{"compound": "CoNiAl2", "space_group": "P4/mmm", "system": "-1.2% biaxial strain in the (100) plane", "method": "LDA", "lowest zone-center optical phonon frequency (negative if imaginary) [cm^-1]": 195.4}
{"compound": "CaZrPd2Pb", "space_group": "Cmmm", "system": "at 1 GPa", "method": "PBEsol", "electronic density of states near the Fermi level (within about 0.2 eV) [states/eV per atom]": 0.507}
{"compound": "CrI2", "space_group": "P21", "system": "+4.5% biaxial strain in the (010) plane", "method": "PBE+D3(BJ)", "volume per atom [Å^3/atom]": 33.2, "measured": "unstrained CrI2 (Cmc21): volume 33.43 Å³/atom (diffraction)"}
{"compound": "K2CaC2O6", "space_group": "R-3m", "system": "+4.5% uniaxial strain along [1-100], other dimensions held", "method": "HSE06@PBE", "calculated band gap [eV]": 6.30}